Computed values

* ordered Sc$_{0.5}$In$_{0.5}$N(11$\bar{2}$0) surface (space group #166), slab thickness = 8.1 Å: DFT (PBEsol) (remark: doubtful: the gap is so narrow that the bands may be crossed or inverted) theoretical band gap 0.0 eV
* TiW$_4$(0001) surface (space group #166), slab thickness = 13.8 Å: revPBE theoretical band gap 0.0 eV
* ordered W$_{0.5}$Mo$_{0.5}$Se$_{1.5}$Te$_{0.25}$S$_{0.25}$, 2D slab: r2SCAN+rVV10 theoretical band gap 1.6 eV
* hafnium germanate(100) surface (space group #119), slab thickness = 5.8 Å: HSE06@PBE theoretical band gap 4.0 eV
* GaAl$_2$P$_3$ (space group #156): HSE06@PBE theoretical band gap 2.3 eV
* ordered AlSe$_{0.5}$S$_{0.5}$ (space group #186), 2D slab, layer count 1: optB88-vdW theoretical band gap 2.1 eV
* LuThAl6 (space group P-6m2): r2SCAN+SOC theoretical band gap 0.0 eV
* tetragonal scheelite bismuth vanadate: SCAN theoretical band gap 2.4 eV
* ordered In$_{0.5}$Ga$_{0.5}$S$_{0.5}$Se$_{0.5}$ (space group #160), 2D slab, 2-layer-thick film: HSE06@PBE (remark: doubtful: the k-points may have missed a band edge, or a crossing of bands) theoretical band gap 1.9 eV
* tetragonal silver indium selenide(110) surface, slab thickness = 6.4 Å: DFT (PBEsol) theoretical band gap 1.3 eV; vs lab value: bulk AgInSe2 (chalcopyrite, I-42d): band gap = 1.24 eV (direct)
* CoPtGe$_2$(100) surface (space group #31), slab thickness = 3.6 Å: r2SCAN+rVV10 theoretical band gap 0.0 eV
* MgAl2N2 (space group R-3m), (11-20) surface, 9.1 Å film: hybrid DFT (HSE06) theoretical band gap 1.5 eV
* LiAlSiGeO6 (space group C2): PBEsol+D3 theoretical band gap 4.0 eV
* θ-Al2O3 (space group C2/m), (100) surface, 17.0 Å film: PBE+D3(BJ) theoretical band gap 4.5 eV; vs lab value: bulk Al2O3 (θ, C2/m): band gap = 7.4 eV
* MoCrO5S (space group Pm), sheet, 2 layers: r2SCAN+rVV10 (remark: doubtful) theoretical band gap 0.8 eV
* AgSi4 (space group Fmmm), (100) surface, 4.9 Å film: SCC-DFTB (tight binding) theoretical band gap 0.0 eV
* Zn2Ti3O8 (space group R-3m), (0001) surface, 9.4 Å film: DFT (LDA) theoretical band gap 2.4 eV
* rutile TiO2 (space group P42/mnm), (110) surface, 9.7 Å film: PBE0+D3(BJ)-ATM theoretical band gap 3.7 eV; vs lab value: bulk TiO2 (rutile, P42/mnm): band gap = 3.02 eV (direct)
* CsRbCl2 (space group P-3m1), (10-10) surface, 4.0 Å film: DFT (PBE) theoretical band gap 4.4 eV
* ordered Sc$_{0.6}$In$_{0.2}$Al$_{0.2}$N (space group #44): revTPSS theoretical band gap 0.8 eV
* TiGeO$_4$ (space group #88): hybrid DFT (HSE06) theoretical band gap 4.3 eV
* FePtGeSi(100) surface (space group #4), slab thickness = 14.2 Å: DFT (PBEsol) (remark: doubtful) theoretical band gap 0.0 eV
* A7 antimony(10$\bar{1}$1) surface, slab thickness = 10.8 Å: DFT (PBE) theoretical band gap 0.0 eV; vs lab value: bulk Sb (amorphous): band gap = 0.1 eV
* gallium(II) sulfide (space group #166), 2D slab, 4-layer-thick film: DFT (LDA) theoretical band gap 1.6 eV; vs lab value: GaS (3-layer polytype, R-3m): band gap = 2.55 eV (film, room-temperature photoluminescence)
* CaSb2, (010) film, about 9 Å thick, with Cd for the outermost Ca: HSE06+D3(BJ) theoretical band gap 0.0 eV
* LiAlS2 (space group C2): GW (G0W0 from PBE) theoretical band gap 4.1 eV
* ordered In$_{0.5}$Ga$_{0.5}$N(11$\bar{2}$0) surface (space group #156), slab thickness = 10.1 Å: DFT (PBEsol) theoretical band gap 0.7 eV; vs lab value: In0.5Ga0.5N (alloy, wurtzite, P63mc): band gap = 1.75 eV (film, 295 K, optical absorption)
* TiPtSe$_2$STe, 2D slab: DFT (r2SCAN) (remark: doubtful: so small a gap may close between the k-points) theoretical band gap 0.0 eV
* silver bifluoride (space group #166): DFT (PBE) theoretical band gap 1.5 eV
* cuprite-type silver oxide: HSE06+D3(BJ)-ATM theoretical band gap 1.3 eV; vs lab value: band gap = 1.2 eV
* bismuth indate (space group #155): HSE06@PBE theoretical band gap 2.8 eV
* calcium magnesium silicide (space group #62): revPBE+D3(BJ) theoretical band gap 0.0 eV; vs lab value: band gap = 0.26 eV (photoemission)